DFT results

According to r2SCAN, Cd2HgS2Te (Imm2) has a computed widest band gap in the vicinity of the Fermi level of 0.464 eV and a computed energy gap between occupied and unoccupied states of 0.464 eV.
According to evGW@r²SCAN, Ga substituting for Mg in cubic magnesium telluride MgTe (F-43m) (substitution level 1/16) has a computed widest band gap in the vicinity of the Fermi level of 2.023 eV and a computed energy gap between occupied and unoccupied states of 1.095 eV. In experiments on undoped MgTe (F-43m), the band gap is 3.5 eV (quoted in the Experimental column of Table 1).
At the HISS level, Ag substituting for Cd (site 2 of 2) in monoclinic cadmium indium aluminum oxide Cd2InAl3O8 (Cm) (substitution level 1/4) shows a computed widest band gap in the vicinity of the Fermi level of 2.143 eV, a computed energy gap between occupied and unoccupied states of 2.143 eV, a total spin moment m_s of the cell of 1 Bohr magnetons and a largest single-site spin moment (m_max) of 0.437 Bohr magnetons.
At the rVV10 level, a neutral In vacancy (next to 1 In, 2 S and 1 Se) in In3GaSe2S2 (Cm) (24-atom cell) (remark: doubtful) shows a computed widest band gap in the vicinity of the Fermi level of 0.504 eV.
According to r²SCAN0, monoclinic SnPtS2Se2 (C2) has a computed widest band gap in the vicinity of the Fermi level of 1.364 eV and a computed energy gap between occupied and unoccupied states of 1.364 eV.
According to HISS, a neutral Bi-site vacancy (4-fold site) in tetragonal CsMg4Bi3 intermetallic (P4/mmm) (32 atoms per supercell) (remark: doubtful: the step to a band edge, which was taken from another method's bands, may not hold here) has a computed widest band gap in the vicinity of the Fermi level of 0.512 eV.
At the HSE06 level, tetragonal Sr2TeH2 (I4/mmm) shows a computed widest band gap in the vicinity of the Fermi level of 2.361 eV and a computed energy gap between occupied and unoccupied states of 2.361 eV.
At the HSE06 level, W substituting for Mo in Pb2MoO5 (C2/m) (16.7% W) shows a computed widest band gap in the vicinity of the Fermi level of 4.094 eV and a computed energy gap between occupied and unoccupied states of 4.094 eV. Experiment gives undoped Pb2MoO5 (C2/m) a band gap of 4.25 eV (single crystal, optical absorption edge).
According to r2SCAN, a neutral Cd vacancy (site 2 of 2) in PbCd2Hg2Se5 (P1) (30-atom cell) has a computed widest band gap in the vicinity of the Fermi level of 0.923 eV and a computed energy gap between occupied and unoccupied states of 0.000 eV.
At the PBEsol level, Ru substituting for vanadium in scheelite-type YVO4 (I41/a) (substitution level 1/4) shows a computed widest band gap in the vicinity of the Fermi level of 1.358 eV and a computed energy gap between occupied and unoccupied states of 0.235 eV. When undoped YVO4 (I41/amd) is measured, the band gap is 3.78 eV (optical absorption).
At the r2SCAN level, Te substituting for Si in 3C-SiC (substitution level 1/16) shows a computed widest band gap in the vicinity of the Fermi level of 1.592 eV and a computed energy gap between occupied and unoccupied states of 0.000 eV. Experiment gives undoped SiC (β (cubic, 3C), F-43m) a band gap of 2.3 eV.
At the GW (G₀W₀@PBE) level, S substituting for Se (site 2 of 2) in triclinic MgGaAlSe2Te2 (P1) (25% S doping) shows a computed widest band gap in the vicinity of the Fermi level of 2.794 eV and a computed energy gap between occupied and unoccupied states of 2.794 eV.
According to LDA, orthorhombic scandium indium aluminum nitride Sc4InAlN6 (Pmm2) has a computed widest band gap in the vicinity of the Fermi level of 0.518 eV and a computed energy gap between occupied and unoccupied states of 0.518 eV.
At the HSE06 level, Sb substituting for Sn (site 2 of 2) in Sn2BiTaO6 (R3) (1 in 8) shows a computed widest band gap in the vicinity of the Fermi level of 2.660 eV and a computed energy gap between occupied and unoccupied states of 0.000 eV.
At the LAK level, neutral antisite Na on the Zn sublattice (site 2 of 3) in monoclinic potassium sodium zinc oxide KNaZn3O4 (Cm) (27 atoms per supercell) shows a computed widest band gap in the vicinity of the Fermi level of 2.044 eV and a computed energy gap between occupied and unoccupied states of 0.000 eV.
At the DD-RSH-CAM level, a neutral S-site vacancy in tetragonal ordered Li2S0.5Se0.5 (P4/mmm) (48 atoms per supercell) shows a computed widest band gap in the vicinity of the Fermi level of 2.292 eV and a computed energy gap between occupied and unoccupied states of 2.252 eV.